According to RPBE, CdHgS2 [R3m] has a cell volume per atom of 28 Å3/atom.

According to TPSS, PbGeSi$_{4}$N$_{8}$ [R3m] has a cell volume per atom of 10 Å3/atom.

According to MACE-MPA-0 (machine-learned potential), In$_{2}$GaP$_{3}$ [P3m1] ((0001) in-plane biaxial strain of +1%) has a cell volume per atom of 25 Å3/atom.

At the PBEsol level, ordered Cd$_{0.5}$Zn$_{0.5}$Te [R3m] ((0001) in-plane biaxial strain of -3%) shows a cell volume per atom of 30 Å3/atom.

As measured, HgSe (F-43m) has a volume of 27.98 Å³/atom (diffraction). According to LDA, cinnabar-type HgSe [P3221] has a cell volume per atom of 24 Å3/atom.

In experiments on unstrained ReO3 (Pm-3m), the volume is 13.02 Å³/atom (diffraction). According to PBE, ReO3 [P6322] (+1.5% biaxial strain in the (0001) plane) has a cell volume per atom of 12 Å3/atom.

At the SevenNet-0 (machine-learned potential) level, Th2AsPTe2 [P-4m2] shows a cell volume per atom of 27 Å3/atom.

When unstrained Cu2O (Pn-3m) is measured, the volume is 12.97 Å³/atom (diffraction). At the PBE+U level, cuprite (dicopper oxide) (uniaxially strained by -3% along [111]) shows a cell volume per atom of 14 Å3/atom.

At the LDA level, Sn4SeS3 [Pm-3m] shows a cell volume per atom of 24 Å3/atom.

According to GFN1-xTB (tight binding), In$_{2}$Ga$_{2}$N$_{3}$As [Pm] (uniaxially strained by -1.5% along [100]) has a cell volume per atom of 17 Å3/atom.

In experiments on Fe3Pd (Pm-3m), the volume is 13.91 Å³/atom (diffraction). At the PBEsol level, L12 Fe3Pd [Pm-3m] shows a cell volume per atom of 12 Å3/atom.

At the PET-OMAD-S (machine-learned potential) level, GeSi$_{5}$ [P3m1] ((0001) in-plane biaxial strain of +2%) shows a cell volume per atom of 21 Å3/atom.

According to PET-OMat-S (machine-learned potential), Zr$_{4}$ZnAlC$_{2}$ [P$\bar{6}$m2] has a cell volume per atom of 17 Å3/atom.

At the SevenNet-l3i5 (machine-learned potential) level, PbCdF$_{4}$ [P4/mmm] (uniaxially strained by -1.5% along [110]) shows a cell volume per atom of 16 Å3/atom.

At the PET-OMAD-S (machine-learned potential) level, HfTa$_{3}$N$_{4}$ [R$\bar{3}$m] shows a cell volume per atom of 11 Å3/atom.

According to MACE-MPA-0+D3(BJ) (machine-learned potential), InAl$_{2}$P$_{3}$ [Imm2] has a cell volume per atom of 22 Å3/atom.

At the MACE-MPA-0 (machine-learned potential) level, Hf$_{5}$InN$_{6}$ [C2/m] shows a cell volume per atom of 12 Å3/atom.

According to LDA, InCu$_{3}$O$_{2}$ [Cmce] has a cell volume per atom of 15 Å3/atom.

At the PBEsol level, VTa [R$\bar{3}$m] shows a cell volume per atom of 16 Å3/atom.

According to MACE-MPA-0 (machine-learned potential), Mg$_{2}$Pt$_{3}$O$_{8}$ [R$\bar{3}$m] has a cell volume per atom of 12 Å3/atom.

According to PET-OMAD-S (machine-learned potential), YAlN$_{2}$ [P3m1] ((0001) in-plane biaxial strain of -2.4%) has a cell volume per atom of 14 Å3/atom.

According to rigid-ion Morse (force field), SnSiO4 [Cmmm] (-1% uniaxial strain along [100]) has a cell volume per atom of 10 Å3/atom.

At the LDA level, AlNbC$_{2}$ [P6$_{3}$mc] shows a cell volume per atom of 13 Å3/atom.

According to PBEsol, Hf2Zr2CN3 [Imm2] (-1% biaxial strain in the (010) plane) has a cell volume per atom of 12 Å3/atom.

According to SevenNet-l3i5 (machine-learned potential), TiSi [Cmmm] has a cell volume per atom of 15 Å3/atom.

According to PBE, Pb$_{2}$MgF$_{6}$ [I4/mmm] has a cell volume per atom of 14 Å3/atom.

In experiments on SiC (P3m1), the volume is 10.34 Å³/atom (diffraction). At the GFN1-xTB (tight binding) level, 15R-carborundum shows a cell volume per atom of 11 Å3/atom.

According to PBEsol, ordered GaP$_{0.5}$As$_{0.5}$ [P$\bar{4}$m2] ((100) in-plane biaxial strain of +1%) has a cell volume per atom of 22 Å3/atom.

At the PBE+D3(BJ) level, Sn4S7Se [Cm] shows a cell volume per atom of 23 Å3/atom.

According to revPBE+D3(BJ), AuCuSn$_{2}$ [P$\bar{3}$m1] has a cell volume per atom of 20 Å3/atom.

At the PBEsol level, Nb3TiO8 [P2/m] (+1.5% uniaxial strain along [001]) shows a cell volume per atom of 11 Å3/atom.

At the PBE level, ordered Ta$_{0.5}$Nb$_{0.5}$P [C2] ((010) in-plane biaxial strain of +1%) shows a cell volume per atom of 16 Å3/atom.